DFT results

With hybrid DFT (HSE06), we obtain for Y4Ni3Pt [P4/mmm] a calculated band gap of 0.00 eV. Calculations on CdGa2S2Se2 [#1] with evGW0@r²SCAN yield a calculated band gap of 3.14 eV. Experiment gives CdGa2S2Se2 (phase not stated) a band gap of 2.67 eV (300 K, direct, absorption). Calculations on KTlCdSnTe4 [#23] with hybrid DFT (HSE06) yield a calculated band gap of 1.72 eV. Calculations on mercury cadmium sulfide (Hg2Cd5S7) [#119] with DD-r²SCANH+SOC yield a calculated band gap of 1.73 eV. Calculations on LaGeO2Br [#107] with hybrid DFT (HSE06) yield a calculated band gap of 3.05 eV. Calculations on CuGeO3 [#14] ((001) biaxial strain, ε = +1.5%) with DFT (PBEsol) yield a calculated band gap of 0.00 eV. Experiment gives unstrained CuGeO3 (Pmma) an optical gap of 3.5 eV (roughly, at an unstated temperature, from the absorption edge). Calculations on Ca2FeIr4Ge3 [P-4m2] with DFT (PBEsol) yield a calculated band gap of 0.00 eV. With CAM-B3LYP, we obtain for W3S2Se2Te2 [#156] a calculated band gap of 3.49 eV. Calculations on CuZnAs [P63mc] (-4.5% biaxial strain in the (11-20) plane, other dimensions held) with DFT (PBEsol) yield a calculated band gap of 0.00 eV. Calculations on Cd3Be2Se4Te [R3m] with DFT (PBEsol) (remark: doubtful: the gap is so narrow that the bands may be crossed or inverted) yield a calculated band gap of 0.06 eV. Calculations on VNbCN [#12] (at 12 gigapascals) with PBEsol+DMFT yield a calculated band gap of 0.00 eV. With hybrid DFT (HSE06), we obtain for intermetallic Nb3W3Mo2 [#35] (+3% [100] uniaxial strain, lateral dimensions fixed) a calculated band gap of 0.00 eV.